Computed values

When ordered Hf0.25Zr0.25Ti0.5S2 in C222, No. 21 is calculated with PBEsol, the E_f is -1.31 eV/atom.

When Na3InO2 in Pmmm, No. 47 is calculated with LDA, the E_f is -1.08 eV/atom.

When InSc5N6 in P2/m, No. 10 is calculated with PBE, the E_f is -1.50 eV/atom.

When CdTaScAs in Pmmn, No. 59 is calculated with PBEsol, the E_f is -0.19 eV/atom.

When BiTeI in P21/c is calculated with PBE+D4 (remark: doubtful: it includes the strain energy of another functional's geometry), the E_f is -0.45 eV/atom. As measured, BiTeI (P3m1) has a formation enthalpy of -82.58 kJ/mol (298 K, EMF data of Aliev and Babanly 2008).

We ran PET-MAD-S 1.6 (machine-learned potential) on ordered Zr0.75Ti0.25PtSi in Pm, No. 6 and found that its E_f is -1.19 eV/atom.

We ran PBEsol on InCdAlO4 in R3m, No. 160 and found that its E_f is -1.96 eV/atom.

When Pt3ZrSi3Ge in Pm, No. 6 is calculated with PBE (remark: doubtful: it includes the strain energy of another functional's geometry), the E_f is -0.52 eV/atom.